crystal; symmetry; measured; theory; remark; computed band gap [eV]
Co5(HPO4)2(PO4)2·4H2O; C2/c; -; HSE06 hybrid DFT; -; 4.82
KTlMoCl6; P-31c; -; r²SCAN+U+rVV10; -; 1.11
ScCrS3; R-3; -; r2SCAN meta-GGA; -; 1.17
Yb2O2(CO3); Cmcm; -; HSE06 hybrid DFT; -; 4.63
Li2BaZrS4; I-42m; -; HSE06 hybrid DFT; -; 3.62
PuBrCl; P3m1; -; HSE06 hybrid DFT; -; 0.00
BaAg2GeS4; I-42m; band gap = 2.02 eV (powder, UV-Vis-NIR diffuse reflectance); HSE06 hybrid DFT; -; 1.66
Ta3AlB8; P6/mmm; -; r2SCAN meta-GGA; -; 0.00
SrOs4Sb12; Im-3; band gap = 0 eV (filled skutterudite, a metal, no gap); r2SCAN meta-GGA; -; 0.00
Ra2PmPtO6; Fm-3m; -; HSE06 hybrid DFT; 4f levels left out; 0.00
NaMo6Br13; P-1; -; HSE06 hybrid DFT; -; 3.09
PbFeO3; R-3; -; HSE06 hybrid DFT; -; 0.00
SrLaTiO4; Aem2; -; HSE06 hybrid DFT; -; 1.45
C19H14O3; P-1; -; HSE06 hybrid DFT; -; 3.19
C11H13BrN2O2S2; P-1; -; HSE06 hybrid DFT; -; 2.94
C15H9BrN2O; P-1; -; HSE06 hybrid DFT; -; 2.94
CrSnS3; P21/m; -; HSE06 hybrid DFT; -; 0.15
PmO(OH); P21/m; -; HSE06 hybrid DFT; 4f levels left out; 5.42
BaCuCmS3; Cmcm; -; r2SCAN meta-GGA; -; 1.50
C4H12N2S2Zn; C2/c; -; HSE06 hybrid DFT; -; 5.20
UTe2I2; C2/m; -; HSE06 hybrid DFT; -; 1.51
KSnBrF2; P21/m; -; HSE06 hybrid DFT; -; 4.53
KMnPuCl6; P-31c; -; HSE06 hybrid DFT; -; 3.61
LaW8O24; I4/mmm; -; HSE06 hybrid DFT; -; 0.00
Ca12Bi4PN3; Im-3m; -; r²SCAN+rVV10; -; 0.64
norsethite BaMg(CO3)2; R-3c; -; GW (G0W0@r²SCAN); -; 7.90
A15 Mo3Ga; -; band gap = 0 eV (A15, a metal, no gap); r2SCAN meta-GGA; -; 0.00
AgSbTeSe; Cm; -; r²SCAN+rVV10; -; 0.00
Ce2TaWN6; P21/c; -; HSE06 hybrid DFT; -; 0.00
beta-NaMnO2; -; -; HSE06 hybrid DFT; -; 3.42
Y2AuP2O; C2/m; -; r2SCAN meta-GGA; -; 0.00
Cu3Si; Cmmm; -; r2SCAN meta-GGA; -; 0.00